Calculated properties

r2SCAN meta-GGA gives Al₅Co₂ (P6₃/mmc) a volume of 13.4 Å³ per atom. As measured, Al5Co2 (P63/mmc) has a volume of 13.67 Å³/atom (diffraction).

r2SCAN meta-GGA gives LiMn3O6 (C2/m) a volume of 10.6 Å³ per atom.

rVV10 predicts that C₁₈H₁₀Te₄ (P1̄) (P = 1.5 GPa) has a volume of 11.9 Å³ per atom.

BEEF-vdW gives Cu₂HfZn (P4/mmm) a volume of 15.3 Å³ per atom.

GGA-PBEsol predicts that Cu₆Ta₇ (R3̄m) (+0.5% (0001) biaxial strain) has a volume of 14.8 Å³ per atom.

GFN1-xTB (tight binding) gives BiTe (Fm3̄m) (-0.75% (001) biaxial strain) a volume of 30.2 Å³ per atom. In experiments on unstrained BiTe (Fm-3m), the volume is 33.85 Å³/atom (diffraction).

PET-OMat-S (machine-learned potential) predicts that chalcopyrite CdSiAs2 (I-42d) (-1.5% biaxial strain in the (100) plane) has a volume of 24.4 Å³ per atom.

SevenNet-0 (machine-learned potential) gives CoCuAl (I4mm) (at 8 GPa) a volume of 11.4 Å³ per atom.